Calculated properties

Ca1 Ge1 Te2 [No. 166] by rSCAN (remark: doubtful: it includes the strain energy of another functional's geometry) => formation energy per atom -0.87 eV per atom
Hg1 In2 Te4 [No. 111] by optB88-vdW => formation energy per atom -0.27 eV per atom
Cd2 Pt3 Si1 [No. 166] by rSCAN (remark: doubtful: it includes the strain energy of another functional's geometry) => formation energy per atom -0.51 eV per atom
B1 O2 Se1 Y1 [No. 36] by r²SCAN => formation energy per atom -2.72 eV per atom
CaAgGe [P63/mmc] by MACE-MPA-0 (machine-learned potential) => formation energy per atom -0.44 eV per atom
N1 O1 P1 [No. 145] by HSE (remark: doubtful: it includes the strain energy of another functional's geometry) => formation energy per atom -1.27 eV per atom [expt.: N1 O1 P1 (alloy, I-42d): formation enthalpy -371.7 kJ/mol (298 K, high-temperature solution calorimetry in sodium molybdate melt)]
Hg2PI2 [P-1] by rev-vdW-DF2 (remark: doubtful: it includes the strain energy of another functional's geometry) => formation energy per atom -0.30 eV per atom
As1 K2 Li4 Sb1 [No. 25] by PET-MAD-S 1.6 (machine-learned potential) => formation energy per atom -0.70 eV per atom
Ge2 Mo5 Ti1 [No. 115] by r²SCAN => formation energy per atom -0.30 eV per atom
La2 Se3 Sr1 [No. 164] by PET-OMat-S (machine-learned potential) => formation energy per atom -2.00 eV per atom
Co3 Ge1 Ir1 Si3 [No. 146] by mBEEF (remark: doubtful: it includes the strain energy of another functional's geometry) => formation energy per atom -0.45 eV per atom
Al5 As2 P3 [No. 160] by GGA-PBEsol => formation energy per atom -0.51 eV per atom
LiInS<sub>2</sub> (lithium indium sulfide) [No. 156] by GGA-PBEsol => formation energy per atom -0.92 eV per atom
K5H4F [C2/m] by PET-MAD-S 1.6 (machine-learned potential) => formation energy per atom -0.82 eV per atom
Ag1 La2 Ni1 Sb2 [No. 187] by PET-OMat-S (machine-learned potential) => formation energy per atom -0.80 eV per atom
S1 Se5 Ti3 [No. 157] by HSE06+D3(BJ) => formation energy per atom -1.33 eV per atom
Mg1 Pb1 Sn2 Te4 [No. 10] by HSE => formation energy per atom -0.46 eV per atom
Ni1 Ru1 Ta1 W1 [No. 47] by DFT-LDA (remark: doubtful: it includes the strain energy of another functional's geometry) => formation energy per atom -0.11 eV per atom
Mo1 Se2 Te2 Zr1 [No. 10] by HSE (remark: doubtful: it includes the strain energy of another functional's geometry) => formation energy per atom -0.75 eV per atom
Mg2 Se1 Te3 Zn2 [No. 115] by DFT-LDA => formation energy per atom -0.64 eV per atom
MgOsO4 [Pnc2] by r²SCAN (remark: doubtful) => formation energy per atom -1.70 eV per atom
Ag1 Al1 Cu4 [No. 216] by r²SCAN => formation energy per atom 0.00 eV per atom
MoCu2Au2 [P-3m1] by LAK (remark: doubtful: it includes the strain energy of another functional's geometry) => formation energy per atom 0.22 eV per atom
KAu2P2 [I4/mmm] by GGA-PBEsol => formation energy per atom -0.18 eV per atom
N1 O3 Sc4 [No. 221] by GGA-PBEsol => formation energy per atom -2.87 eV per atom
Ga2 Hg1 S2 Se2 [No. 5] by r²SCAN => formation energy per atom -0.65 eV per atom
In2 S1 Se2 [No. 9] by WC (remark: doubtful: it includes the strain energy of another functional's geometry) => formation energy per atom -0.49 eV per atom
Ba4 Cl1 I4 Sb1 [No. 71] by r²SCAN => formation energy per atom -2.11 eV per atom
Au3 B1 Ca1 [No. 99] by r²SCAN+rVV10 => formation energy per atom -0.32 eV per atom
Hg4SSe3 [Pm] by GGA-PBEsol => formation energy per atom -0.20 eV per atom
Cl6 Cs1 Ge1 K1 [No. 216] by DFT-LDA (remark: doubtful: it includes the strain energy of another functional's geometry) => formation energy per atom -1.58 eV per atom
Ga1 O1 Sn2 [No. 160] by RPA@r²SCAN => formation energy per atom -0.35 eV per atom